| Crystal | Space group | Case | measured | Method | Remark | Result |
|---|---|---|---|---|---|---|
| NaLiCdO2 | P3m1 | - | - | HSE06 | - | theoretical minimum direct band gap 2.64 eV; theoretical band gap with SOC 2.64 eV |
| RbAg<sub>3</sub>Te<sub>2</sub> | C2/m | V<sub>Ag</sub><sup>0</sup> | - | r2SCAN+rVV10 | - | vacancy-induced change in total magnetic moment 0.00 Bohr magnetons |
| BiSe<sub>2</sub> | R-3m | - | - | r2SCAN+D4 | - | density 7.31 g/cm^3; formation energy ΔE<sub>cp</sub> relative to the most competing phases 190 meV/atom; total density of states (TDOS) at E<sub>F</sub> 0.51 per eV per atom |
| Hf<sub>2</sub>ZrFe<sub>9</sub> | R-3m | - | - | r²SCAN | - | density 9.42 g/cm^3; formation energy ΔE<sub>cp</sub> relative to the most competing phases 25 meV/atom; cohesion energy 5.21 eV/atom; total density of states (TDOS) at E<sub>F</sub> 0.39 per eV per atom |
| TlCdI<sub>3</sub>(001) surface | Pnma | - | - | r²SCAN | - | EA (semi-local DFT) 3.54 eV; semilocal ionisation potential IP = E<sub>vac</sub> − E<sub>V</sub> 6.13 eV |
| Co<sub>5</sub>Ga<sub>3</sub> | Cmmm | - | - | r²SCAN | - | formation enthalpy -0.14 eV/atom |
| Sb<sub>2</sub>TeSe<sub>2</sub> | R-3m | - | - | HSE06 | - | theoretical minimum direct band gap 0.76 eV; theoretical band gap with SOC 0.51 eV |
| PrMnSi<sub>2</sub> | Cmcm | - | ordered moment = 2.35 μB (for Mn, 2 K, neutron powder diffraction), saturation moment per atom = 1 μB (powder, in a saturating field, 4.2 K, magnetisation extrapolated to infinite field) | r²SCAN | 4f moments left out | maximum on-site magnetic moment 3.31 Bohr magnetons; magnetisation μ<sub>0M</sub> 0.00 T; absolute value of the spin polarization at E<sub>F</sub> 0.00 %; ferromagnetic stabilization energy relative to the lowest competing magnetic order -42 meV per magnetic atom |